* CoSBr, two-dimensional structure: r²SCAN electron affinity 5.57 eV
* B1 rubidium fluoride: GGA-PBE (remark: doubtful) hole mass (harmonic mean over directions) 3.263 m_e
* SnSTe (P21/m), +3% biaxial strain in the (010) plane: PBE+D3(BJ) lattice constant a 6.281 Å, lattice constant b 3.799 Å, lattice constant c 6.944 Å, density 5.585 g/cm³, mean distance to the nearest neighbour 2.730 Å, shortest distance from Sn to its first shell of neighbours 2.612 Å
* cubic HfO2 (Fm-3m): GW (G0W0 from PBE) theoretical band gap 5.53 eV [experiment: HfO2 (phase not stated): band gap = 6.0 eV (gate oxide)]
* orthorhombic CdAgPO4 (Cmcm, #63), -0.5% biaxial strain in the (001) plane: PET-OMAD-S (machine-learned potential) energy relative to the unstrained cell 0.302 meV/atom, mean in-plane stress, positive in tension -0.768 GPa
* LiScTe4 (P21/c), +2.25% shear strain between [010] and [001]: HSE theoretical smallest direct gap 0.819 eV
* O3-NaCoO2 (R-3m): GGA-PBEsol bulk modulus 153 GPa
* HfZrO4 (Pmn21), at 20 GPa: r²SCAN lattice constant a 3.178 Å, lattice constant b 9.450 Å, lattice constant c 4.611 Å, density 8.003 g/cm³, mean distance to the nearest neighbour 2.032 Å, mean distance from the Zr site to its 6 nearest neighbours 2.055 Å
* argutite (germanium(IV) oxide): r²SCAN (remark: doubtful: it includes the strain energy of another functional's geometry) energy relative to the P3221 structure -111.1 meV/atom
* monoclinic ZnC2Se2 (Pc, #7), at 2 GPa: GGA-PBEsol volume 14.6 Å³ per atom
* TaTiCo6 (P-6m2): MACE-MPA-0 (machine-learned potential) bulk modulus 206 GPa
* CaCd2P2 (P-3m1): PBEsol0 theoretical smallest direct gap 2.259 eV [experiment: band gap = 1.58 eV (powder, photoluminescence)]